compound; symmetry; system; theory; remark; result; experimental value
K2LiSb; Cmcm; neutral K vacancy, 32-atom simulation cell; optPBE-vdW; doubtful: the moment doesn't fit the electron count, so bands are partly filled on this k-mesh; "calculated widest band gap in the vicinity of the Fermi level 0.879 eV; calculated E_LUMO − E_HOMO 0.000 eV"; -
W2SnS4Se2; P1; Te incorporated on the S sublattice (site 4 of 4), 1 of 16 replaced; DD-r²SCANH; -; "calculated widest band gap in the vicinity of the Fermi level 0.657 eV; calculated E_LUMO − E_HOMO 0.657 eV"; -
Ga4P3As; R3m; Cd incorporated on the Ga sublattice (site 6 of 8), 1 of 24 replaced; HSE06; -; "calculated widest band gap in the vicinity of the Fermi level 1.935 eV; calculated E_LUMO − E_HOMO 0.000 eV"; GaP0.75As0.25 (alloy, F-43m): band gap = 2.12 eV (300 K, indirect, single-crystal epitaxial film, optical measurement)
ilmenite-type MgGeO3; -; P incorporated on the Ge sublattice, 1 of 14 replaced; HSE06; -; "calculated widest band gap in the vicinity of the Fermi level 5.720 eV; calculated E_LUMO − E_HOMO 0.000 eV"; undoped MgGeO3 (Pbca): optical gap = 5.68 eV (polycrystal, 295 K, diffuse reflectance)
MgCd3Te4; Cm; -; PBE0; -; "calculated widest band gap in the vicinity of the Fermi level 2.539 eV; calculated E_LUMO − E_HOMO 2.539 eV"; -
Ca4O3F2; C2/m; N incorporated on the O sublattice (6-fold site), 1 of 9 replaced; HSE06; -; "calculated widest band gap in the vicinity of the Fermi level 2.393 eV; calculated E_LUMO − E_HOMO 2.393 eV; total magnetic moment per cell 1 μ_B"; -
Cu2ZnSnSe4; I-42m; Hf incorporated on the Cu sublattice, 1 of 8 replaced; HSE06; -; "calculated widest band gap in the vicinity of the Fermi level 0.233 eV; calculated E_LUMO − E_HOMO 0.000 eV"; undoped Cu2ZnSnSe4 (I-4): band gap = 1.0 eV
LaAuSTe; Pbcm; neutral Au vacancy, 32-atom simulation cell; vdW-DF-cx; -; "calculated widest band gap in the vicinity of the Fermi level 0.603 eV; calculated E_LUMO − E_HOMO 0.000 eV"; -
Mg4Zn12S4Te11I; Cm; -; HSE06; doubtful; "calculated widest band gap in the vicinity of the Fermi level 1.160 eV; largest local spin magnetic moment μ_spin 0.000 μ_B"; -
SnSi4; I-4m2; Ga incorporated on the Si sublattice (site 5 of 5), 1 of 40 replaced; optB86b-vdW; -; "calculated widest band gap in the vicinity of the Fermi level 0.219 eV; calculated E_LUMO − E_HOMO 0.000 eV"; -
InGa4N5; Cm; -; CAM-B3LYP; -; "calculated widest band gap in the vicinity of the Fermi level 5.203 eV; calculated E_LUMO − E_HOMO 5.203 eV"; In0.20Ga0.80N (alloy, P63mc): band gap = 2.4 eV (film, 298 K, n-type, corrected for Fermi energy using interpolated electron mass, resonant Raman scattering)
Ni2SiO4; Fd-3m; F incorporated on the O sublattice, 1 of 16 replaced; HSE06; doubtful; calculated widest band gap in the vicinity of the Fermi level 2.111 eV; -
MgCu2SiSe4; Pmn21; Ca substituting for Mg, 1 in 8; HSE06; -; "calculated widest band gap in the vicinity of the Fermi level 2.149 eV; calculated E_LUMO − E_HOMO 2.149 eV"; -
Bi2InSe4I; C2/m; neutral Se vacancy (next to 2 Bi and 1 In), 24-atom simulation cell; HSE06; -; "calculated widest band gap in the vicinity of the Fermi level 1.235 eV; calculated E_LUMO − E_HOMO 1.235 eV"; -
La2W2O9; P-1; Y incorporated on the La sublattice (site 1 of 2), 1 of 4 replaced; HSE06; -; "calculated widest band gap in the vicinity of the Fermi level 4.446 eV; calculated E_LUMO − E_HOMO 4.446 eV"; -
CaB2GeO6; R-3; Ga incorporated on the Ge sublattice, 1 of 4 replaced; HSE06; -; "calculated widest band gap in the vicinity of the Fermi level 6.270 eV; calculated E_LUMO − E_HOMO 0.000 eV; total magnetic moment per cell 1 μ_B; largest local spin magnetic moment μ_spin 0.091 μ_B"; -